CoNi3Ge2 in P4mm, +0.8% (001) biaxial strain by LAK → DOS within ~0.2 eV of EF 0.690 states/eV per atom, E(ε) − E(0) 1.435 meV per atom, average in-plane stress (tensile positive) 1.975 GPa
Zn3Ge in P6_3/mmc by MVS → DOS within ~0.2 eV of EF 0.313 states/eV per atom
Rh3Ni in R-3m by DFT-PBEsol → DOS within ~0.2 eV of EF 1.522 states/eV per atom, average band velocity magnitude at EF 3.755 10⁵ m/s, spin polarization near the Fermi level -13.34 %, maximum local spin moment 0.455 μ_B
AuSe2Br6 in P-1 by r2SCAN+D3(BJ) → DOS within ~0.2 eV of EF 0.340 states/eV per atom
ScV2 in P6/mmm by DFT-PBEsol → DOS within ~0.2 eV of EF 1.055 states/eV per atom, average band velocity magnitude at EF 2.643 10⁵ m/s
Pb3YTe4 in Cmmm by DFT-r2SCAN → DOS within ~0.2 eV of EF 0.444 states/eV per atom
Nb5Ag2 in I4/mmm, +2.4% (110) biaxial strain by DFT-r2SCAN → DOS within ~0.2 eV of EF 0.861 states/eV per atom, E(ε) − E(0) 11.32 meV per atom, average in-plane stress (tensile positive) 4.146 GPa
Co7Al in Fm-3m by DFT-r2SCAN → DOS within ~0.2 eV of EF 0.671 states/eV per atom, spin polarization near the Fermi level -61.83 %, C11 218.4 GPa, C12 180.3 GPa, C44 138.3 GPa, maximum local spin moment 1.874 μ_B
ordered Mo1.5W1.5Si in R32, -1% (0001) biaxial strain by DFT-r2SCAN (remark: doubtful) → DOS within ~0.2 eV of EF 0.425 states/eV per atom
InAs in P6_3/mmc by SCAN → DOS within ~0.2 eV of EF 0.364 states/eV per atom, average band velocity magnitude at EF 7.385 10⁵ m/s
Pt2NiCuAl6 in P3m1, keeping the Pt2NiAgAl6 lattice by DFT-HSE06 → DOS within ~0.2 eV of EF 0.167 states/eV per atom
CuAl2-type Mo2B, uniaxially strained by -0.5% along [001] by vdW-DF3-opt1 → DOS within ~0.2 eV of EF 0.719 states/eV per atom
Ti3AuIn2 in P4/mmm, +1.5% biaxial strain in the (001) plane by DFT-r2SCAN → DOS within ~0.2 eV of EF 0.857 states/eV per atom, E(ε) − E(0) 3.808 meV per atom, average in-plane stress (tensile positive) 2.480 GPa
Ba2LaCoO6 in Fm-3m by GAM → DOS within ~0.2 eV of EF 0.642 states/eV per atom, spin polarization near the Fermi level -98.72 %, maximum local spin moment 1.589 μ_B
Ca3Mg3In2Ga in P-62m by AM05 (remark: doubtful) → DOS within ~0.2 eV of EF 0.520 states/eV per atom
gamma′-Ni3Al, uniaxially strained by +0.8% along [111] by DFT-PBEsol → DOS within ~0.2 eV of EF 0.899 states/eV per atom, average band velocity magnitude at EF 2.369 10⁵ m/s, spin polarization near the Fermi level -38.22 %, maximum local spin moment 0.255 μ_B, E(ε) − E(0) 0.759 meV per atom, applied uniaxial stress (σ > 0 for tension) 2.774 GPa; vs experimental value: unstrained Ni3Al (cubic Cu3Au type (L1_2), Pm-3m): ordered moment = 0.075 μB (for Ni, magnetisation)
Fe2ScO in I4_1/amd, keeping the Fe2InO lattice by DFT-r2SCAN → DOS within ~0.2 eV of EF 0.803 states/eV per atom, maximum local spin moment 2.459 μ_B
Zn3Lu4Ga in P4/mmm, keeping the Mg3Lu4Ga lattice by WC → DOS within ~0.2 eV of EF 0.706 states/eV per atom
Mo2VSi2 in P4/mbm, -2.4% (001) biaxial strain by DFT-PBEsol → DOS within ~0.2 eV of EF 0.841 states/eV per atom, E(ε) − E(0) 14.98 meV per atom, average in-plane stress (tensile positive) -6.894 GPa
Ti2VPtN in P4/mmm, -1.5% (110) biaxial strain by rVV10 → DOS within ~0.2 eV of EF 0.705 states/eV per atom, E(ε) − E(0) 7.988 meV per atom, average in-plane stress (tensile positive) -6.340 GPa
La6CoSn2 in P-62m, -0.75% (0001) biaxial strain by DFT-r2SCAN → DOS within ~0.2 eV of EF 1.254 states/eV per atom, E(ε) − E(0) 0.819 meV per atom, average in-plane stress (tensile positive) -0.555 GPa
B2 RhTi in Pm-3m by r2SCAN+SOC → DOS within ~0.2 eV of EF 1.357 states/eV per atom
Ni3Mg in I4/mmm by TM (remark: doubtful: the average over energy may be far from the value at the Fermi level itself, and can even change the other way) → DOS within ~0.2 eV of EF 1.043 states/eV per atom
NbAg2 in P6/mmm, shear strain of +2.25% between the [0001] and [1-100] directions by optPBE-vdW → DOS within ~0.2 eV of EF 0.352 states/eV per atom, average band velocity magnitude at EF 4.451 10⁵ m/s, E(ε) − E(0) 0.923 meV per atom, σ_shear 0.748 GPa
PdSnBiSb in Pm by DFT-PBEsol → DOS within ~0.2 eV of EF 0.358 states/eV per atom
Sc3Ni in Cmcm by DFT-PBEsol → DOS within ~0.2 eV of EF 1.550 states/eV per atom
V5Pd in P4/mmm, +1.6% (001) biaxial strain by DFT-r2SCAN → DOS within ~0.2 eV of EF 1.037 states/eV per atom, E(ε) − E(0) 6.141 meV per atom, average in-plane stress (tensile positive) 4.641 GPa
MnS2 in P-3m1 by r2SCAN-L → DOS within ~0.2 eV of EF 0.210 states/eV per atom, average band velocity magnitude at EF 2.223 10⁵ m/s, spin polarization near the Fermi level -49.35 %, maximum local spin moment 2.911 μ_B; vs experimental value: MnS2 (Pa-3): ordered moment = 5 μB (for Mn, 4.2 K)
VFeCoAg in Pmmm by DFT-PBEsol (remark: doubtful) → DOS within ~0.2 eV of EF 0.859 states/eV per atom, average band velocity magnitude at EF 1.971 10⁵ m/s, spin polarization near the Fermi level -85.21 %, G_VRH 97.44 GPa, polycrystalline Young's modulus (Hill) 247.9 GPa, maximum local spin moment 1.776 μ_B
UNi2 in Cmcm by DFT-HSE06 → DOS within ~0.2 eV of EF 0.622 states/eV per atom
MgCdSn2O4 in Cmmm, keeping the MgCdZn2O4 lattice by DFT (LDA) → DOS within ~0.2 eV of EF 0.273 states/eV per atom
PtO2F in C222_1 by HSE03+SOC (remark: doubtful: it relaxed to a cell whose proportions differ from the given one's by over 8%) → DOS within ~0.2 eV of EF 0.262 states/eV per atom